Calculated properties

When Cu3SbS4 (I-42m) is measured, the formation enthalpy is -248 kJ/mol (powder, 298 K, EMF). Within r2SCAN+rVV10, Cu3SbS4 [Pmn21] is found to have a formation energy of -0.3 eV per atom. Within r2SCAN+rVV10, Rh₂RuTe₆ [No. 8] is found to have a formation energy of -0.4 eV per atom. CuIn₃Si₂ [No. 29] was studied in r²SCAN, where its formation energy equals 0.0 eV per atom. Sr6(O2)7 [P21/c] was studied in r²SCAN, where its formation energy equals -1.9 eV per atom. ordered CuTe₀.₂S₀.₈ [No. 7] was studied in r2SCAN+rVV10, where its formation energy equals -0.2 eV per atom. Dy₂MnSi [No. 51] was studied in r²SCAN, where its formation energy equals -0.4 eV per atom. Within r²SCAN, Nb₄P₃ [No. 220] is found to have a formation energy of -0.9 eV per atom. Within r2SCAN+rVV10, Ti₂OSe₂ [No. 11] is found to have a formation energy of -1.9 eV per atom. Within r²SCAN, HfTiMnC [No. 99] is found to have a formation energy of -0.6 eV per atom. BaSrCa₂Si₂ [No. 31] was studied in r²SCAN, where its formation energy equals -0.5 eV per atom. Within r²SCAN, HfTi2O [Cmmm] is found to have a formation energy of -1.6 eV per atom. Within r2SCAN+rVV10, MgZnBi [P-3m1] is found to have a formation energy of 0.0 eV per atom. Within HSE06+D3, K₄NaBi₁₁Fe₁₂O₃₈ [No. 216] is found to have a formation energy of -1.4 eV per atom. Cu₅O₄ [No. 12] was studied in r2SCAN+U, where its formation energy equals -0.7 eV per atom. Zn3FeO4 [Pm] was studied in r2SCAN+U, where its formation energy equals -1.6 eV per atom. Within r2SCAN+rVV10, AuSb₄P₅ [No. 1] is found to have a formation energy of 0.0 eV per atom. Within r²SCAN, MgBeH4 [I41/a] is found to have a formation energy of -0.1 eV per atom. NbNi₃Se₅ [No. 147] was studied in r2SCAN+rVV10, where its formation energy equals -0.5 eV per atom. Within r²SCAN, Sc₂In [No. 194] is found to have a formation energy of -0.5 eV per atom. Within r²SCAN, ordered Ga₁.₅Al₀.₅O₃ [No. 14] is found to have a formation energy of -2.4 eV per atom. Within r²SCAN, KLaNiN₂ [No. 62] is found to have a formation energy of -0.6 eV per atom. In experiments on BaCl2 (α, Pnma), the formation enthalpy is -858.6 kJ/mol (298.15 K, solution calorimetry). Within r2SCAN+rVV10, cubic BaCl₂ is found to have a formation energy of -3.0 eV per atom. Within r²SCAN, Ca₂HfMnC₂N₂ [No. 194] is found to have a formation energy of -0.9 eV per atom. Within r2SCANh, V₂MoO₆ [No. 136] is found to have a formation energy of -2.5 eV per atom. MnFe₂IrO₆ [No. 1] was studied in HSE, where its formation energy equals -1.5 eV per atom. Cs₃LiInSn₂Bi [No. 19] was studied in HSEsol, where its formation energy equals -0.3 eV per atom. Within r²SCAN, LiYO₂ [No. 62] is found to have a formation energy of -3.2 eV per atom. Experiment gives MoO3 (molybdite, Pnma) a formation enthalpy of -745.2 kJ/mol (298 K). Within r²SCAN, MoO3 [R-3c] is found to have a formation energy of -2.0 eV per atom. Rb₃Cu₂Cl₉ [No. 15] was studied in HSE, where its formation energy equals -1.1 eV per atom. Within r²SCAN, SnSi [F-43m] is found to have a formation energy of 0.1 eV per atom. CaRu₂O₆ [No. 162] was studied in HSE, where its formation energy equals -1.5 eV per atom. Within r²SCAN, Ga8C [C2] is found to have a formation energy of 0.0 eV per atom.